Simulation summary

Compound  Space group  Case  Method  Remark  Result  experiment
L10 NiCu  -  -  LDA (VWN)  -  mean carrier speed at the Fermi energy 2.972 10⁵ m/s; Drude plasma energy ħω_p averaged over directions 5.879 eV; unscreened plasma energy in the basal plane 6.139 eV; unscreened plasma frequency along c 5.322 eV; direction-averaged resistivity scaling figure of merit (ρ0λ) 6.617 10⁻¹⁶ Ω m²; in-plane ρ0 × λ (⊥ c) 5.886 10⁻¹⁶ Ω m²  -
NbCu  Pm-3m  -  DFT-LDA  -  mean carrier speed at the Fermi energy 4.232 10⁵ m/s  -
SnCuO₂  P4mm  -  DFT-LDA  -  mean carrier speed at the Fermi energy 3.263 10⁵ m/s  -
TiTaRu₂  Fm-3m  -  LDA+SOC  -  mean carrier speed at the Fermi energy 3.224 10⁵ m/s  -
cerium antimonide  Fm-3m  -  GGA-PBEsol  -  mean carrier speed at the Fermi energy 0.715 10⁵ m/s; largest local spin magnetic moment μ_spin 0.692 μ_B  ordered moment 2.06 μB (for Ce)
NbN  Fm-3m  at 5 GPa  WC  -  mean carrier speed at the Fermi energy 8.831 10⁵ m/s  -
GaZn  P4/mmm  -  r²SCAN  doubtful  mean carrier speed at the Fermi energy 13.78 10⁵ m/s  -
AuGaO2  P3m1  -  r²SCAN  -  mean carrier speed at the Fermi energy 1.332 10⁵ m/s  -
Pt₂SbAs  P-6m2  +2% biaxial strain in the (0001) plane, other dimensions held  r²SCAN  -  mean carrier speed at the Fermi energy 7.387 10⁵ m/s  -
L12 Ag3Mg  Pm-3m  -  WC  doubtful  mean carrier speed at the Fermi energy 12.06 10⁵ m/s  -
AuCu3-type YSn₃  -  -2.4% uniaxial strain along [111]  GGA-PBEsol  -  mean carrier speed at the Fermi energy 7.050 10⁵ m/s; energy difference ΔE with respect to the unstrained lattice 3.699 meV/atom; tension-positive uniaxial stress -1.966 GPa  -
Nb₂CN  P3m1  -  GGA-PBE  doubtful  mean carrier speed at the Fermi energy 3.346 10⁵ m/s  -
InCuSnBi  P3m1  -  LAK  doubtful  mean carrier speed at the Fermi energy 8.490 10⁵ m/s  -
CaPd  Pm-3m  on the lattice of CaHg  GGA-PBE  doubtful  mean carrier speed at the Fermi energy 6.603 10⁵ m/s  -
PdAu  R-3m  -  rev-vdW-DF2  -  mean carrier speed at the Fermi energy 4.981 10⁵ m/s  -
Pd2AgLi  Fm-3m  on the lattice of Pd2AgCu  GGA-PBEsol  -  mean carrier speed at the Fermi energy 3.264 10⁵ m/s  -
AgAl  R-3m  started as R-3m  r²SCAN  doubtful  mean carrier speed at the Fermi energy 9.087 10⁵ m/s  -
GdYTe₂  P-6m2  +2.4% biaxial strain in the (11-20) plane, other dimensions held  GGA-PBEsol  -  mean carrier speed at the Fermi energy 1.435 10⁵ m/s; largest local spin magnetic moment μ_spin 6.979 μ_B; energy difference ΔE with respect to the unstrained lattice 15.46 meV/atom; half-trace of the in-plane stress tensor (compression negative) 3.385 GPa  -
GaAl2  P-3m1  -2.4% biaxial strain in the (0001) plane  r²SCAN  doubtful  mean carrier speed at the Fermi energy 13.76 10⁵ m/s  -
silver  Im-3m  -  GGA-PBE  -  mean carrier speed at the Fermi energy 13.63 10⁵ m/s; elastic constant C11 82.10 GPa; elastic constant C12 90.76 GPa; elastic constant C44 52.56 GPa  -
InAgCu2  P-3m1  -  WC  -  mean carrier speed at the Fermi energy 9.499 10⁵ m/s  -
IrAu  Pm-3m  -  BLYP  doubtful  mean carrier speed at the Fermi energy 3.258 10⁵ m/s  -
ZrN  P63/mmc  -3% biaxial strain in the (0001) plane  GGA-PBE  doubtful  mean carrier speed at the Fermi energy 4.900 10⁵ m/s  -
SnSbF  P-6m2  -  DFT-LDA  doubtful  mean carrier speed at the Fermi energy 6.992 10⁵ m/s  -
PtCoO₂ delafossite  -  -2.25% biaxial strain in the (0001) plane  optB88-vdW  -  mean carrier speed at the Fermi energy 5.553 10⁵ m/s  -
NaSn₂  I4/mmm  -  GGA-PBEsol  doubtful  mean carrier speed at the Fermi energy 8.496 10⁵ m/s  -
YbSi  Cmcm  +1.6% uniaxial strain along [100], other dimensions held  r²SCAN  doubtful  mean carrier speed at the Fermi energy 3.714 10⁵ m/s  -
PbSn  R-3m  started as CuPt type  r²SCAN  doubtful  mean carrier speed at the Fermi energy 13.59 10⁵ m/s; E − E(P4/mmm) -27.44 meV/atom  -
PdGe  P63/mmc  -  rVV10  doubtful  mean carrier speed at the Fermi energy 6.546 10⁵ m/s  -
AgSn₃  Pm-3m  +1.5% shear strain between [001] and [110]  GGA-PBEsol  -  mean carrier speed at the Fermi energy 8.279 10⁵ m/s  -
strontium disilicide  P-3m1  -  r²SCAN  doubtful  mean carrier speed at the Fermi energy 6.461 10⁵ m/s  -
hcp nickel  P6₃/mmc  -0.8% uniaxial strain along [1-100]  GGA-PBEsol  doubtful  mean carrier speed at the Fermi energy 1.991 10⁵ m/s  -